First-principles data

At the r²SCAN level, tetragonal Sn2BaPAs (P4mm) shows an energy of formation of -0.30 eV/atom.

At the r2SCAN+D3(BJ)-ATM level, orthorhombic ordered Mg0.4Cd0.2Zn0.4S (Imm2) shows an energy of formation of -1.25 eV/atom.

According to HSE06@PBE, In4GaP5 (Imm2) (-3.6% uniaxial strain along [001], other dimensions held) has a calculated band gap of 1.56 eV. Experimentally, unstrained Ga0.2In0.8P (alloy, F-43m) has a band gap of 1.54 eV (single crystal, 300 K, direct, absorption).

According to vdW-DF, orthorhombic Ni5Co4Fe2Mn (Pmmm) (uniaxial [001] strain of +3.6%, laterally clamped) has a net moment of 1.44 μB/atom.

At the SevenNet-0 (machine-learned potential) level, rhombohedral VHfO4 (R-3m) shows a shear modulus (Hill average) of 82.38 GPa, a Young's modulus (Hill average) of 223.2 GPa, an elastic constant C11 of 361.9 GPa, an elastic constant C12 of 198.3 GPa, an elastic constant C13 of 207.5 GPa and an elastic constant C33 of 350.3 GPa.

At the PET-OMat-S (machine-learned potential) level, Ta2MoN3 (P-6) shows an elastic constant C44 of 159.5 GPa.

According to PBEsol, Ti2CSn MAX phase (shear strain of +2.25% between the [11-20] and [1-100] directions) has a calculated band gap of 0.00 eV.

According to PBE+D3(BJ), tetragonal germanium disulfide (GeS2) (P4_2/nmc) ((001) in-plane biaxial strain of -3%) (remark: without LO-TO splitting) has a top optical phonon of 471 cm-1.

At the LDA level, tetragonal ordered Hf0.5Zr0.5O2 (P-4m2) shows an energy relative to the Pmmn order of 0.118 meV/atom.

According to PBE, trigonal In3PAs2 (P3m1) has an energy of formation of -0.24 eV/atom.

At the PBE level, cubic magnesium ferrite (MgFe2O4) (Fd-3m) (remark: not the ground state) shows a density of states within about 0.4 eV of the Fermi level of 0.588 states/eV per atom, a spin polarisation near the Fermi level of 0.15 % and a largest spin moment on one atom of 3.926 μB. Experimentally, it has an ordered moment of 3.89 μB (spinel, for Fe, Fe3+ on tetrahedral A site, 14 mol% Mg on A sites, neutron diffraction).

According to LDA, tetragonal AlTlSe2 (I4/mcm) (lattice fixed to that of TlGaSe2) has an elastic constant C33 of 104.1 GPa, an elastic constant C44 of 18.82 GPa, a Poisson's ratio (Hill average) of 0.285, a longitudinal speed of sound in a polycrystal of 3.129 km/s, a transverse speed of sound in a polycrystal of 1.716 km/s and an elastic Debye temperature of 197.1 K.

According to r2SCAN+D3(BJ), monoclinic PtSnSe4 (P2/m) ((100) in-plane biaxial strain of +1%) has a lattice constant a of 5.674 Å, a lattice constant b of 3.819 Å, a lattice constant c of 6.583 Å, a density of 7.332 g/cm³, a mean distance to the nearest neighbour of 2.560 Å and a shortest distance from Sn to its first shell of neighbours of 2.687 Å.

At the PBE+U level, orthorhombic NiAgKO2 (Cccm) shows an energy of formation of -0.88 eV/atom.

At the LDA level, rhombohedral ordered YSc0.5Ga0.5N2 (R-3m) shows a density of 6.052 g/cm³, a mean distance to the nearest neighbour of 2.256 Å, a lattice constant a of 3.263 Å, a lattice constant c of 31.11 Å and a mean distance from the Ga site to its 6 nearest neighbours of 2.201 Å.

At the PBE+D3(BJ) level, HfPtS2Se2 (C2/m) shows an energy of formation of -0.90 eV/atom.

According to PBE, tetragonal Rb2FBr (P4/mbm) (uniaxially strained by -0.5% along [100]) has a volume of 32.2 Å³/atom.

According to LDA, rutile (titanium dioxide) has a calculated smallest direct gap of 1.751 eV. In the lab, it shows a smallest direct gap of 3.2 eV (rutile).

At the PBE level, tetragonal Al4IrPd (P4/mmm) shows a density of states within about 0.2 eV of the Fermi level of 0.431 states/eV per atom.

According to LDA, trigonal ordered Ta0.5Nb0.5S0.5Se1.5 (P3m1) (remark: doubtful) has a density of states within about 0.4 eV of the Fermi level of 0.681 states/eV per atom.

At the PBEsol level, Co3Pd3In2Bi2 (Pmm2) (+1% biaxial strain in the (010) plane) shows a longest distance from Co to its first shell of neighbours of 2.928 Å and a strain normal to the (010) plane of -0.534 %.

At the PBEsol level, AlIn3N2As2 (Pm) shows a lattice constant a of 5.170 Å, a lattice constant b of 3.654 Å, a lattice constant c of 8.004 Å, a density of 6.034 g/cm³, a mean distance to the nearest neighbour of 2.185 Å and a β of the conventional cell of 91.26 °.

According to r²SCAN, B27 titanium monosilicide has a longest distance from Ti to its first shell of neighbours of 2.756 Å.

According to PBE, tetragonal NiMn3As (P4/mmm) (remark: not the ground state) has a calculated band gap of 0.00 eV.

According to LAK, trigonal CuMgSrSb2 (P3m1) has a density of states within about 0.2 eV of the Fermi level of 0.447 states/eV per atom.

At the vdW-DF-cx level, rhombohedral Al2YLaO6 (R32) (uniaxially strained by +1.2% along [0001]) (remark: doubtful) shows a hole mass (harmonic mean over directions) of 1.681 m_e.

According to PET-OMat-S (machine-learned potential), tetragonal GeHf5N8 (I-4) (remark: doubtful: the cell is unstable against strain in DFT) has a shear modulus (Hill average) of 30.21 GPa, a Young's modulus (Hill average) of 82.79 GPa, an elastic constant C11 of 135.6 GPa, an elastic constant C12 of 129.0 GPa, an elastic constant C13 of 64.09 GPa and an elastic constant C33 of 173.7 GPa.

According to PBEsol, tetragonal LiKO (I4/mmm) has an elastic constant C33 of 56.51 GPa, an elastic constant C44 of 5.11 GPa, a Poisson's ratio (Hill average) of 0.352, a longitudinal speed of sound in a polycrystal of 4.946 km/s, a transverse speed of sound in a polycrystal of 2.365 km/s and an elastic Debye temperature of 294.2 K.

According to PBEsol, Ni7AuIn4 (P-6m2) (at 4 GPa) has a volume of 13.9 Å³/atom.

According to PBE, trigonal ordered Cd0.5Zn0.5S0.5Se0.5 (P3m1) (external pressure of 4 GPa) has a change in volume of -6.256 %.

At the HSE06@PBE level, rhombohedral TaBiBa2O6 ((10-10) in-plane biaxial strain of +1.6%) (remark: doubtful: the cells may differ in a second way, such as a distortion that only some of them made, so their differences needn't come from the stated change) shows a calculated band gap of 3.55 eV. Measurements on TaBiBa2O6 (R-3) find a band gap of 3.2 eV (film, 40 nm, optical absorption).

At the MACE-MPA-0 (machine-learned potential) level, Na2Bi2SO3 (Imm2) shows a volume of 20.1 Å³/atom.